First-principles data

(011) Ga2La4O9 cuspidine surface / r²SCAN / ionization potential: 4.93 eV
(001) FeCuYBaO5 surface (space group P4mm) / r²SCAN (remark: may be polar) / surface energy: 1.21 J/m2
Rh7Pt3 (space group C2/m), neutral Pt vacancy / r²SCAN / change of the net moment by a vacancy: 0.00 μB
BaSrZnWO6 (space group I-4) / r²SCAN / calculated least direct gap: 3.57 eV [experiment: BaSrZnWO6 (Fm-3m): band gap 3.5 eV (powder, 295 K, diffuse reflectance)]